Simulation summary

Crystal	Symmetry	System	Method	Average volume per atom [A^3/atom]	measured
ordered MnGeSe₁.₅Te₀.₅	Pm	under uniaxial strain of -2.4% in the [100] direction	rev-vdW-DF2	22	-
tetragonal CrB	-	-	DFT-PBEsol	8	CrB (Cmcm): volume 8.55 Å³/atom (diffraction)
HfSn₃S₈	P4̄m2	-	PBE+D3(BJ)	22	-
rock salt NbN	-	at a pressure of 9 GPa	PET-OMAD-S (machine-learned potential)	10	NbN (Fm-3m) at ambient pressure: volume 10.50 Å³/atom (diffraction)